Q: What does LDA give for WV₂C₂Si (P6₃/mmc)?
A: The calculated E_gap is 0.0 eV.

Task: estimate the DD-PBE0 result for Sn₂F₃Br (Cmcm).
Answer: calculated E_gap 4.1 eV

Q: What does GW (G₀W₀@r2SCAN) give for Ga₂AlSb₃ (C222₁)?
A: The calculated E_gap is 1.3 eV.

Q: What does r²SCAN give for CdRhNiHg (F4̄3m)?
A: The calculated E_gap is 0.0 eV.

Q: What does optB86b-vdW give for Ba₂Cu₃S₅ (Cmmm) (+3% equibiaxial strain in (001))?
A: The calculated E_gap is 0.0 eV.

Q: What does SCAN+rVV10 give for BaSi6N8O (Imm2) (-2.4% biaxial strain in the (001) plane)?
A: The calculated E_gap is 4.8 eV.

Task: estimate the GGA-PBEsol result for YSc2In2N5 (Cm) (+3% biaxial strain in the (001) plane).
Answer: calculated E_gap 1.2 eV

Q: What does GW (G₀W₀@r2SCAN) give for SrCaAgP (F-43m)?
A: The calculated E_gap is 0.4 eV.

Q: What does WC give for W₂N (R3̄m) (under an applied pressure of 8 GPa)?
A: The calculated E_gap is 0.0 eV.

Task: estimate the HSE06 result for LaSe2 (C2/m).
Answer: calculated E_gap 2.0 eV
Experimentally, LaSe2 (P21/c) has a band gap of 1.06 eV (film, optical transmission).

Task: estimate the DD-r2SCANH result for NaLi₂F₃ (I4/mmm).
Answer: calculated E_gap 12.0 eV

Q: What does PBEsol0 give for Mg₅ZnO₆ (P6̄m2)?
A: The calculated E_gap is 5.0 eV.

Q: What does HSE12s give for ordered Cd₀.₂Zn₀.₈S₀.₆Te₀.₄ (R3m) (under an applied pressure of 1 GPa)?
A: The calculated E_gap is 1.4 eV.

Task: estimate the vdW-DF3-opt1 result for Y2CBr2 (R-3m).
Answer: calculated E_gap 0.8 eV

Q: What does HSE06 give for LiAg₂NbS₄ (P4̄2m)?
A: The calculated E_gap is 2.5 eV.

Q: What does HSE06 give for InGa₄AlNP₅ (Cm)?
A: The calculated E_gap is 1.0 eV.

Q: What does HSE06 give for Ag2GaAl2 (P-3m1) (on the lattice of Pd2GaAl2)?
A: The calculated E_gap is 0.0 eV.

Q: What does HSE06 give for Nb₄ZnAlC₂ (P6̄m2)?
A: The calculated E_gap is 0.0 eV.

Q: What does HSE06 give for Zr₄AuCu (I422)?
A: The calculated E_gap is 0.0 eV.

Task: estimate the HSE06 result for Al6As5Sb (C222) (at 2 GPa).
Answer: calculated E_gap 1.8 eV

Task: estimate the HSE12 result for Ba₂SrMn₂O₈ (R3̄m) ((0001) in-plane biaxial strain of +1.5%, no out-of-plane cell relaxation).
Answer: calculated E_gap 4.0 eV

Q: What does HISS+SOC give for Cu₂PtIn (I4/mmm) (fixed Rh₂PtIn cell)?
A: The calculated E_gap is 0.0 eV.

Q: What does HSE06 give for GeSiC (P3m1) (under an applied pressure of 3 GPa)?
A: The calculated E_gap is 0.0 eV.

Task: estimate the BLYP result for ZrO2 (Pca21).
Answer: calculated E_gap 3.7 eV
As measured, ZrO2 (phase not stated) has a band gap of 5.8 eV.